DFT results

* Ag2ZnSnS4 (space group Ama2): GW (G0W0 from HSE06) calculated bandgap energy 1.23 eV
* trigonal In5Ga3Se8 (space group P3m1): DFT-LDA calculated bandgap energy 0.28 eV
* tetragonal MgTlAlTe4 (space group I-4), lattice fixed to that of MgInAlTe4: rVV10 calculated bandgap energy 0.17 eV
* tetragonal Mo5Ge3 (space group I4/mcm), -0.75% strain applied along the [001] axis: DFT (PBEsol) calculated bandgap energy 0.00 eV; vs experimental value: unstrained Mo5Ge3 (I4/mcm): band gap 0 eV (metallic, no gap)
* hexagonal OsO2F4 (space group P61), under biaxial strain of +1.5% in the (0001) plane: DD-RSH-CAM calculated bandgap energy 6.16 eV
* β-gallium(II) sulfide (space group P63/mmc), +0.75% strain applied along the [11-20] axis: DFT-LDA calculated bandgap energy 1.49 eV; vs experimental value: unstrained GaS (P63/mmc): band gap 2.5 eV
* orthorhombic barium metaniobate (space group Pmma): M06-SX calculated bandgap energy 3.88 eV; vs experimental value: BaNb2O6 (C2221): band gap 3.77 eV (powder, diffuse reflectance)
* δ-vanadium mononitride: HSE06 hybrid DFT calculated bandgap energy 0.00 eV; vs experimental value: band gap 0 eV (NaCl type, a metal, no gap)
* orthorhombic barium tetratitanate (space group Pmmn): HSE06 hybrid DFT calculated bandgap energy 4.41 eV; vs experimental value: band gap 3.7 eV
* orthorhombic BaCa5ZrO8 (space group Immm), lattice fixed to that of BaSr5ZrO8: AM05 calculated bandgap energy 3.28 eV
* FeB-type titanium monoboride, +1.5% strain applied along the [100] axis: HSE06 hybrid DFT calculated bandgap energy 0.00 eV; vs experimental value: unstrained TiB (Pnma): band gap 0 eV (a metal, no gap)
* tetragonal CrHfF6 (space group I4/mmm), P = 3 GPa: DFT-LDA calculated bandgap energy 0.00 eV